DFT results

| formula | space group | system | experimental value | theory | remark | result |
|---|---|---|---|---|---|---|
| HgCd7Al8Sb8Te8 | P1 | (110) surface | - | r2SCAN | - | surface energy 0.48 J m⁻² |
| PtTe | R-3m | - | volume 22.65 Å³/atom (diffraction) | rev-vdW-DF2 | - | volume per atom 23.1 Å³/atom |
| Cd2SeS | No. 156 | - | - | r2SCAN | - | volume per atom 27.0 Å³/atom |
| Ta2CH2 | No. 164 | - | - | r2SCAN | - | elongation of the Wulff polyhedron 1; equilibrium morphology flatness 1.62; percentage of total facet area from the dominant form in the equilibrium morphology 65 %; Wulff-shape surface energy Σγ_hkl A_hkl/ΣA_hkl 1.29 J m⁻²; nanoparticle formation energy (size 5 nm) -0.280 eV atom⁻¹; sphericity of the Wulff shape 0.81 |
| ScFeB4 | No. 55 | - | - | r2SCAN | - | elongation of the Wulff polyhedron 1.03; equilibrium morphology flatness 1.11; percentage of total facet area from the dominant form in the equilibrium morphology 41 %; Wulff-shape surface energy Σγ_hkl A_hkl/ΣA_hkl 2.659 J m⁻²; nanoparticle formation energy (size 5 nm) -0.452 eV atom⁻¹; sphericity of the Wulff shape 0.91 |
| CuCd2GaSeS3 | No. 8 | - | - | r2SCAN | - | shear modulus of elasticity 23 GPa; Young's modulus (Y) 63 GPa |
| K8Pb3SnCl16 | No. 12 | - | - | r2SCAN+rVV10 | - | shear modulus of elasticity 9 GPa; Young's modulus (Y) 24 GPa |
| KCu2VS4 | No. 40 | - | - | r2SCAN | another defect is cheaper | E_form of the lowest-energy stoichiometric antisite pair 1.94 eV |
| 6H-BaTcO3 | No. 194 | - | - | r2SCAN | - | largest atomic magnetic moment 1.46 Bohr magnetons; spontaneous magnetization 0.00 T; energy change from FM to the most stable non-FM ordering -307 meV per magnetic atom |
| Ba4Ge2Te5Se3 | No. 1 | - | - | HSE06 | - | computed minimum vertical gap between the valence and conduction bands 1.46 eV; computed E_gap with SO coupling 1.31 eV |
| α-AgSbS2 | C2/c | - | density 5.2 g/cm³ (miargyrite) | r2SCAN | - | density ρ 5.02 g cm⁻³; energy above the convex hull of competing phases -10 meV per atom; cohesive energy (E_coh) 3.09 eV atom⁻¹ |
| Ho3CrO6 | R-3 | neutral Cr vacancy | - | r2SCAN+U | 4f moments left out | change in total supercell magnetisation on introducing a vacancy -6 Bohr magnetons |
| Y2Co2In | No. 71 | - | - | r2SCAN | - | volume per atom 20.6 Å³/atom |
| TaFeGe | Pnma | (112) surface, no spin | - | PBEsol | - | vacuum work function 4.66 eV |
| Ag7Cd4PdGe4S16 | No. 1 | - | - | r2SCANh | - | net spin moment 0.03 Bohr magnetons per atom |
| Nd6Pd13Zn4 | Im-3m | - | - | r2SCAN | - | ΔHf -0.83 eV atom⁻¹ |